According to r²SCAN, In₂GaAlSb₂As₂ [Pmm2, orthorhombic] has a volume of 28.7 Å³/atom.
At the MACE-MPA-0 (machine-learned potential) level, ZrTiO4 [P21/m] shows a volume of 11.4 Å³/atom.
At the SevenNet-0+D3(BJ) (machine-learned potential) level, Ga₂Al₂Sb₃As [Cm, monoclinic] shows a volume of 27.3 Å³/atom.
According to PBE+D3(BJ), MgZn2O3 [Ama2] has a volume of 14.8 Å³/atom.
At the r2SCAN+D3(BJ) level, chalcopyrite zinc germanium phosphide [I-42d, tetragonal] shows a volume of 19.6 Å³/atom. Experiment gives ZnGeP2 (I-42d) a volume of 20.05 Å³/atom (diffraction).
According to MACE-MPA-0 (machine-learned potential), tetragonal LaVO4 [I41/amd] has a volume of 15.6 Å³/atom. In the lab, LaVO4 (P21/c) shows a volume of 13.91 Å³/atom (diffraction).
At the PBEsol level, ScInGa₂O₆ [R3, rhombohedral] shows a volume of 10.8 Å³/atom.
At the MACE-MPA-0+D3(BJ) (machine-learned potential) level, Bi2Sb6SeS5Te6 [Pm] shows a volume of 28.3 Å³/atom.
At the PBE level, Ba3SiO5 [I4/mcm] shows a volume of 17.2 Å³/atom. Experimentally, it has a volume of 16.62 Å³/atom (diffraction).
At the PBE level, Ag₃Pd [Pm-3m, cubic] shows a volume of 17.2 Å³/atom.
According to r²SCAN, RuS₂ (ruthenium disulfide) [Pnnm, orthorhombic] has a volume of 15.4 Å³/atom. In the lab, RuS2 (Pa-3) shows a volume of 14.72 Å³/atom (diffraction).
According to r²SCAN, ordered Sn₀.₂Si₀.₄Ge₀.₄ [Cm, monoclinic] has a volume of 23.8 Å³/atom.
According to MACE-MPA-0 (machine-learned potential), ordered PbTe₀.₂₅Se₀.₇₅ [Pm-3m, cubic] has a volume of 31.7 Å³/atom.
According to EAM (force field), MgPb [Pmma, orthorhombic] (remark: doubtful: it relaxed to a cell whose proportions differ from the given one's by over 8%) has a volume of 25.7 Å³/atom.
According to PET-OMat-S (machine-learned potential), L10 NiPt [P4/mmm, tetragonal] has a volume of 13.3 Å³/atom.
At the PET-MAD-S 1.6+D3(BJ) (machine-learned potential) level, ZrS₂ (zirconium disulfide) [P2₁/c, monoclinic] shows a volume of 20.5 Å³/atom.